First-principles data

At the SCAN+rVV10 level, TiAs2O6Cl2 [P-3] (remark: doubtful) shows a hole mass (harmonic mean over directions) of 3.400 m_e.
At the PET-MAD-S 1.6 (machine-learned potential) level, GaAl2N3 [P31m] shows a mean lattice thermal conductivity at 300 K of 115.8 W/(m K), a lattice thermal conductivity across the c axis at 300 K of 120.8 W/(m K), a lattice thermal conductivity along the c axis at 300 K of 105.8 W/(m K) and a mean lattice thermal conductivity at 300 K with a single isotope of each element of 120.4 W/(m K).
At the hybrid DFT (HSE06) level, Cd6TeS5 [P1] shows a computed band gap of 1.03 eV.
According to hybrid DFT (HSE06), ScTiMo4 [F-43m] has a volume of 17.2 Å³ per atom.
At the N12 level, CdMg7S5Se3 [P3m1] shows a volume of 23.6 Å³ per atom.
According to DFT (r2SCAN), MgSnF6 [Fm-3m] has an electron effective mass of 0.63 electron masses.
According to PET-OMat-S (machine-learned potential), chalcopyrite BeSiN2 (at 2.5 GPa) has a volume of 8.4 Å³ per atom. When BeSiN2 (Pna21) at ambient pressure is measured, the volume is 8.36 Å³/atom (diffraction).
At the DFT (PBEsol) level, SrEuIr4Ge4 [Cmmm] (remark: without LO-TO splitting) shows a highest zone-center phonon of 263 cm⁻¹.
According to DFT (PBEsol), SrTa2O6 [P-31m] has an elastic constant C33 of 97.14 GPa, an elastic constant C44 of 38.35 GPa, a Poisson's ratio (Hill average) of 0.306, a longitudinal speed of sound in a polycrystal of 4.817 km/s, a transverse speed of sound in a polycrystal of 2.545 km/s and an elastic Debye temperature of 348.7 K.
According to PET-OMAD-S (machine-learned potential), ordered Mg0.8Zn0.2O [Immm] has a bulk modulus of 171 GPa.
At the DFT (PBEsol) level, Ag2GaAlSe4 [I-4] shows an electron effective mass of 0.08 electron masses.
At the DFT (r2SCAN) level, ThTlInF6 [P-6] (+3% biaxial strain in the (0001) plane) shows a strain normal to the (0001) plane of -1.415 %.
According to r²SCAN+SOC, Y3LuB4 [Cm] (+1.6% biaxial strain in the (001) plane, other dimensions held) has a computed band gap of 0.00 eV.
At the hybrid DFT (HSE06) level, Cs2Na2HgSb2 [R-3m] (on the lattice of Cs2Na2HgAs2) shows a mean distance to the nearest neighbour of 3.063 Å and a mean distance from the Sb site to its first shell of neighbours of 2.600 Å.
According to DFT (r2SCAN), CaLi2Zn2 [I4/mmm] (on the lattice of CaCu2Zn2) has a lowest optical phonon at the zone centre (negative if imaginary) of 41.59 cm⁻¹.
At the TPSS level, wurtzite InSb [P63mc] shows a volume of 35.9 Å³ per atom. Experiment gives InSb (F-43m) a volume of 33.98 Å³/atom (diffraction).